Calculated properties

- Au in Im-3m: GGA-PBEsol lattice constant a 3.243 Å, density 19.17 g/cm³, mean distance to the nearest neighbour 2.809 Å, shortest distance between two atoms 2.809 Å; vs lab value: Au (fcc, Fm-3m): density = 19.32 g/cm³ (273 K)
- trigonal CoAuAl₃ in No. 156, neutral point defect v_Al (11-fold site), supercell of 30 atoms: DFT-LDA mean outward shift of the defect site's first shell of neighbours -0.089 Å, largest shift of a host atom 0.398 Å
- ordered W₀.₅Mo₀.₅S₂, point defect In_W in a sheet, 1 of 6 replaced: GGA-PBE work function 5.51 eV
- anhydrite-type NaO₄Cl: GGA-PBE mean electronic relative permittivity 2.168, long-wavelength refractive index (mean over directions) 1.472; vs lab value: refractive index = 1.4617 (orthorhombic, single listed value)
- ordered W₀.₅Mo₀.₅Te₂, free-standing 2D crystal, +0.8% in-plane biaxial strain: DFT-LDA electron affinity 4.15 eV
- orthorhombic ordered Sn₀.₅Si₀.₅O₂ (110) surface in No. 20, thickness t = 5.1 Å: GGA-PBEsol ionization energy 8.25 eV
- MnFe2Ni9 in P4/mmm: GGA-PBE density of states within about 0.4 eV of the Fermi level 0.804 states/eV per atom, spin polarisation near the Fermi level -34.51 %, largest spin moment on one atom 3.208 μB
- tetragonal LiFeP in No. 129, point defect Sb_P, 25% Sb doping: GGA-PBEsol lattice constant a 3.740 Å, lattice constant c 6.047 Å, mean distance from the doped site to its 4 nearest neighbours 2.469 Å, change in volume per atom 7.582 %
- RuC2 in Pmmn: r²SCAN formation energy 0.47 eV per atom
- tetragonal zirconium(IV) oxide in No. 137, vanadium dopant on a Zr site, 1 of 8 replaced: WC net spin moment of the cell 1 μB, largest spin moment on one atom 0.744 μB
- rhombohedral HgZnSeTe in No. 160: Stillinger-Weber (force field) elastic constant C44 20.18 GPa, Poisson's ratio (Hill average) 0.329, longitudinal speed of sound in a polycrystal 3.414 km/s, transverse speed of sound in a polycrystal 1.725 km/s, elastic Debye temperature 189.2 K
- Ag₃In, (111)-cut slab, thickness ~10 Å, Li replacing the outermost Ag atoms: GGA-PBE work function 3.63 eV
- tetragonal AgCuIn₂S₄ (100) surface in No. 82, thickness t = 11.2 Å: MACE-MPA-0 (machine-learned potential) surface energy 0.72 J/m²
- alpha-cristobalite-like carbon dioxide (001) surface, thickness t = 12.7 Å: BLYP calculated band gap 5.61 eV
- rhombohedral Hf₄WC₅ in No. 166, neutral point defect v_C (site 2 of 3), supercell of 30 atoms: r²SCAN density of states within about 0.4 eV of the Fermi level 0.236 states/eV per atom
- trigonal CoPd in No. 164: MEAM (force field) volume 13.0 Å³ per atom
- antifluorite dilithium telluride: PET-MAD-S 1.6+D3(BJ) (machine-learned potential) volume 22.1 Å³ per atom; vs lab value: volume = 22.93 Å³/atom (diffraction)
- cubic zinc monoxide in No. 216: rigid-ion Morse (force field) shear modulus (Hill average) 37.99 GPa, Young's modulus (Hill average) 105.2 GPa, elastic constant C11 171.8 GPa, elastic constant C12 141.4 GPa, elastic constant C44 68.88 GPa; vs lab value: ZnO (P63mc): Young's modulus = 127 GPa (ceramic, 298 K, extrapolated to zero porosity); ZnO (hexagonal, P63mc): shear modulus = 45 GPa (293 K, polycrystal average from single-crystal data)
- pyrite-type RhSe2 in Pa-3: GGA-PBEsol density of states within about 0.4 eV of the Fermi level 0.659 states/eV per atom
- tetragonal YSc₄N₅ in No. 87, neutral point defect v_N (next to 4 Sc and 2 Y), supercell of 40 atoms: GGA-PBEsol (remark: doubtful) net spin moment of the cell 0.097 μB, largest spin moment on one atom 0.003 μB
- trigonal InGaPAs in No. 156, neutral point defect v_As (next to 3 Ga and 1 In), supercell of 32 atoms: SCAN (remark: doubtful) net spin moment of the cell 0.433 μB, largest spin moment on one atom 0.036 μB
- monoclinic In₂GaPAs₂ in No. 8: WC (remark: doubtful: the gap is so narrow that the bands may be crossed or inverted) calculated smallest direct gap 0.100 eV
- orthorhombic ZnSn₂O₅ (001) surface in No. 63, thickness t = 10.4 Å: PBEsol+U ionization energy 6.68 eV
- SiO2 in Cc, (010) surface, 8.8 Å film: DFT-LDA (remark: doubtful: it includes the strain energy of another functional's geometry) surface energy 1.87 J/m²; vs lab value: SiO2 (phase not stated): mean surface energy = 0.287 J/m² (surface free energy in vacuo)